DFT results

Crystal  Space group  Case  Functional  Result  expt.
GdZn2Si2  No. 139  -  DFT (r2SCAN)  magnetic moment 1.41 μB per atom  -
Ta2Nb2FePt  Cmmm  2 + 2 superlattice  DFT (r2SCAN)  density 13.33 g cm⁻³; avg. NN distance rNN 2.605 Å; a 8.671 Å; lattice parameter b 8.917 Å; lattice parameter c 10.29 Å; avg. distance from Fe to its 10 NNs 2.616 Å  -
Ba2Ag4Zn2SiGe  No. 25  (1,1) superlattice  HSEsol  calculated Eg 0.00 eV  -
CoPdSi2  P21  -  PET-OMat-S (machine-learned potential)  G_Hill 53.27 GPa; Young's modulus (Voigt–Reuss–Hill average) 145.7 GPa; max. Γ phonon freq. (computed cell) 353.6 cm^-1; νH 0.367; polycrystalline longitudinal sound velocity 5.891 km s⁻¹; polycrystalline shear wave velocity 2.700 km s⁻¹  -
Y2Ir3Ga  No. 166  -  MACE-MPA-0 (machine-learned potential)  elastic stiffness coefficient c44 36.02 GPa; νH 0.355; polycrystalline longitudinal sound velocity 4.171 km s⁻¹; polycrystalline shear wave velocity 1.980 km s⁻¹; θD from the mean sound velocity 252.0 K  -
SrNiCuSi  P63mc  -  TPSS  calculated Eg 0.00 eV  -
A15 Nb3Rh  -  -  DFT-PBEsol  average DOS within approximately ±0.4 eV of the Fermi level 0.912 states/eV per atom  -
TaNbB4  No. 191  (2,2) superlattice  BEEF-vdW  average DOS within approximately ±0.4 eV of the Fermi level 0.357 states/eV per atom; G_Hill 202.3 GPa; Young's modulus (Voigt–Reuss–Hill average) 494.5 GPa; elastic stiffness coefficient c11 597.0 GPa; elastic stiffness coefficient c12 128.6 GPa; elastic stiffness coefficient c13 199.6 GPa  -
B11 TiAg  -  -  RPA@r²SCAN  E_form -0.05 eV per atom  formation enthalpy = -3.199 kJ/mol (powder, direct synthesis calorimetry)
TiTaBi  No. 129  -  SevenNet-0 (machine-learned potential)  E_form 0.09 eV per atom  -
Ba2Mg2BiSbH2  P21/m  2 + 2 superlattice  PET-OMat-S (machine-learned potential)  incompressibility 28 GPa  -
Cd2HfAlPd4  No. 129  (2,2) superlattice  hybrid DFT (HSE06)  cell volume per atom 16.6 Å3/atom  -
SrAgBiS3  No. 11  -  DFT-PBEsol  cell volume per atom 23.9 Å3/atom  -
NbPd2  Immm  -  RPA@r²SCAN  E_form -0.47 eV per atom  -
Ni2Pd2Au  No. 47  (1,1) superlattice  MS-B86bl  magnetic moment 0.46 μB per atom  -
Cr4Mn6AlIn  No. 123  (1,1) superlattice  optB86b-vdW  E_form -0.04 eV per atom  -
Sr3MgSe2S2  P4mm  4 + 4 superlattice  PET-MAD-S 1.6 (machine-learned potential)  E_form -2.14 eV per atom  -
Zr2PdPtCu2In2  Pmmm  2 + 2 superlattice  DFT-PBEsol  average DOS within approximately ±0.4 eV of the Fermi level 0.427 states/eV per atom  -
B1 zirconium carbide  -  -  rev-vdW-DF2  νH 0.210; polycrystalline longitudinal sound velocity 8.318 km s⁻¹; polycrystalline shear wave velocity 5.039 km s⁻¹; θD from the mean sound velocity 707.2 K  Poisson's ratio = 0.196 (cubic, polycrystal, 293 K), longitudinal speed of sound = 8.24 km/s (298 K), Debye temperature = 587 K (diffraction)
Ir2CoNi  No. 119  -  PBEsol+DMFT  calculated Eg 0.00 eV  -
Nb2SeS  No. 25  (2,2) superlattice  DFT (r2SCAN)  density 7.371 g cm⁻³; avg. NN distance rNN 2.563 Å; a 3.372 Å; lattice parameter b 3.389 Å; lattice parameter c 11.71 Å; avg. distance from S to its 6 NNs 2.544 Å  -
SrPtSn2Ge  No. 107  -  DFT (r2SCAN)  average DOS within approximately ±0.4 eV of the Fermi level 0.277 states/eV per atom  -
Zr2Co2Ni  No. 71  -  DFT-PBEsol  cell volume per atom 14.6 Å3/atom  -
SnZnS2  -  two-dimensional (2D) nanosheet, two monolayers stacked with a 180° twist, sulfur above sulfur  DFT (r2SCAN)  average DOS within approximately ±0.2 eV of the Fermi level 0.204 states/eV per atom  -